DFT results

Ag$_{3}$GaP$_{2}$O$_{8}$ (space group C2/m) | AFQMC on the volume (with the RPA's size correction) | bulk modulus from auxiliary-field quantum Monte Carlo: 116.5 GPa | volume from auxiliary-field quantum Monte Carlo: 11.64 A^3/atom | ΔV/V (AFQMC − DFT): -1.4 %
AuInTe2 (space group I-42m), (001) surface | r2SCAN+rVV10 | surface energy per unit area: 0.20 J m⁻²
NaCl-type BiSc | DFT-r2SCAN | net magnetic moment μ: 0.00 μB/atom
InCa$_{3}$N (221) surface (space group Pm$\bar{3}$m) | DFT-r2SCAN | surface energy per unit area: 0.84 J m⁻²
Sn$_{2}$Bi$_{2}$S$_{5}$ (space group P$\bar{3}$m1) | DFT-HSE06 | calculated E$_{gap}$: 0.73 eV
GaMn$_{2}$Ge (space group I4mm) | PBEsol+DMFT at 600 K with a fixed double counting | magnetic-ion contribution to the states at the poorer edge of the DMFT gap (0 if there is no gap or a wide band sets it): 0.00 % | average long-lived magnetic moment of the Mn atoms from DMFT: 2.82 μB
SnTi$_{5}$Sb$_{2}$ (001) surface (space group I4/mcm) | DFT-r2SCAN | surface energy per unit area: 1.25 J m⁻²
perovskite MnSmO$_{3}$ | DFT-r2SCAN | mean atomic volume: 11.7 A^3/atom; vs expt.: volume = 11.75 Å³/atom (diffraction)
C$_{14}$H$_{12}$O$_{3}$N$_{4}$ (space group P2$_{1}$) | r2SCAN+D4 | enthalpy of formation: -0.08 eV atom⁻¹
In$_{2}$As$_{2}$Te$_{5}$ (space group P$\bar{3}$m1) | the RPA on formation and cohesion (on r2SCAN's orbitals) | cohesive energy E$_{coh}$ from ACFDT-RPA: 2.51 eV atom⁻¹
MgCu2-type Os$_{2}$Pr | DFT-PBEsol | Hubbard-I promotion energy of an f electron into empty conduction states: 2.6 eV
GeSb$_{4}$Po$_{7}$ (space group P$\bar{3}$m1) | r2SCAN+rVV10 | net magnetic moment μ: 0.00 μB/atom